## BaMnCoGa<sub>2</sub>P (P4/nmm)
DFT (r2SCAN) results
volume: 20.3 Å³ per atom

## Zr<sub>2</sub>SnO<sub>2</sub> (I4/mmm)
DFT (r2SCAN) results
volume: 16.0 Å³ per atom

## NaFeGa<sub>4</sub>O<sub>8</sub> (Pm)
r2SCAN+U results
volume: 10.7 Å³ per atom

## copper manganite (P2<sub>1</sub>/c)
r2SCAN+U results
volume: 10.5 Å³ per atom
expt.: CuMn2O4 (Fd-3m): volume = 10.25 Å³/atom (diffraction)

## ThAu<sub>2</sub>P<sub>2</sub> (P-3m1)
DFT (r2SCAN) results
volume: 20.8 Å³ per atom

## SrCuZnF<sub>7</sub> (P2<sub>1</sub>/c)
hybrid DFT (HSE06) results
volume: 12.8 Å³ per atom

## Ba<sub>3</sub>MoTcO<sub>7</sub> (Cmcm)
DFT (r2SCAN) results
volume: 14.6 Å³ per atom

## Sc<sub>2</sub>ZrTaN<sub>5</sub> (Cmc2<sub>1</sub>)
DFT (r2SCAN) results
volume: 11.5 Å³ per atom

## SrNbWTe<sub>5</sub> (P-1)
DFT (r2SCAN) results
volume: 30.1 Å³ per atom

## SrCa<sub>2</sub>BiN<sub>3</sub> (P4mm)
DFT (r2SCAN) results
volume: 21.3 Å³ per atom

## Cr<sub>7</sub>Ge (P2<sub>1</sub>/m)
DFT (r2SCAN) results
volume: 13.4 Å³ per atom

## Fe<sub>2</sub>Ni<sub>2</sub>PdAs<sub>4</sub> (Pmn2<sub>1</sub>)
r2SCAN+rVV10 results
volume: 14.2 Å³ per atom

## TiInC (P2<sub>1</sub>/m)
DFT (r2SCAN) results
volume: 15.6 Å³ per atom

## Hf<sub>12</sub>C<sub>7</sub>N<sub>4</sub> (P3m1)
DFT (r2SCAN) results
volume: 12.7 Å³ per atom

## ruthenium oxide (Pbcn)
DFT (r2SCAN) results
volume: 10.3 Å³ per atom
expt.: RuO2 (P42/mnm): volume = 10.46 Å³/atom (diffraction)

## NaFe3Zr2O9 (P-3c1)
DFT (r2SCAN) results
volume: 11.5 Å³ per atom

## BaYGe<sub>2</sub> (Cmcm)
DFT (r2SCAN) results
volume: 28.0 Å³ per atom

## cryolite (trisodium hexafluoroaluminate)
r2SCAN0 results
volume: 11.3 Å³ per atom
expt.: volume = 11.79 Å³/atom (295 K, diffraction)

## SiSb<sub>4</sub> (P-3m1)
r2SCAN+rVV10 results
volume: 29.1 Å³ per atom

## MgInZrN<sub>3</sub> (R3m)
DFT (r2SCAN) results
volume: 13.7 Å³ per atom

## ScInSe<sub>3</sub> (Cmc2<sub>1</sub>)
r2SCAN+rVV10 results
volume: 26.6 Å³ per atom

## Bi<sub>2</sub>Pa<sub>2</sub>NpHfO<sub>12</sub> (C2/m)
hybrid DFT (HSE06) results
volume: 13.0 Å³ per atom

## SnGe7P16 (Pm)
DFT (r2SCAN) results
volume: 23.1 Å³ per atom

## SrLa4Ni2N5 (I4/mmm)
DFT (r2SCAN) results
volume: 17.5 Å³ per atom

## TeSeO<sub>6</sub> (R-3)
r2SCAN+rVV10 results
volume: 10.3 Å³ per atom

## Fe<sub>2</sub>Cr<sub>2</sub>O<sub>9</sub> (P-1)
r2SCAN+U+rVV10 results
volume: 12.6 Å³ per atom

## CrRu<sub>4</sub>Ga<sub>2</sub>Al (P4/mmm)
DFT (r2SCAN) results
volume: 13.3 Å³ per atom

## BiMg<sub>3</sub>O<sub>5</sub> (P1)
r2SCAN+rVV10 results
volume: 12.3 Å³ per atom

## YNiCoO4 (I-4m2)
r2SCAN+U results
volume: 11.8 Å³ per atom

## LaY<sub>2</sub>GaO<sub>6</sub> (Cc)
DFT (r2SCAN) results
volume: 14.1 Å³ per atom

## Cs<sub>5</sub>KAsI<sub>3</sub> (P2<sub>1</sub>/m)
DFT (r2SCAN) results
volume: 54.4 Å³ per atom

## α-Bi<sub>2</sub>O<sub>2</sub>(SeO<sub>3</sub>) (Aem2), spin polarisation off
r2SCAN+rVV10 results
volume: 15.7 Å³ per atom
expt.: Bi2O2(SeO3) (Aem2): volume = 15.91 Å³/atom (293 K, diffraction)